PBE gives NaLiNb2O6 in R3 a mean atomic volume of 11.8 A^3/atom.
revPBE predicts that boron nitride (BN) in F-43m has a mean atomic volume of 6.0 A^3/atom. In experiments on it, the volume is 5.91 Å³/atom (diffraction).
PET-OMat-S (machine-learned potential) predicts that wurtzite zinc telluride has a mean atomic volume of 29.6 A^3/atom. Measurements on it find a volume of 27.59 Å³/atom (diffraction).
PBE gives CeBaO$_2$F$_2$ in R3m a mean atomic volume of 16.8 A^3/atom.
PBEsol gives PtK$_2$H$_4$ in I4/mmm a mean atomic volume of 17.6 A^3/atom.
SevenNet-l3i5 (machine-learned potential) gives InLuGa$_2$O$_6$ in R3 a mean atomic volume of 12.1 A^3/atom.
SevenNet-0 (machine-learned potential) predicts that ordered InP$_{0.5}$Sb$_{0.5}$ in R3m has a mean atomic volume of 31.4 A^3/atom.
PBE+D3(BJ) gives CsCl-type CsBr in Pm-3m a mean atomic volume of 40.0 A^3/atom.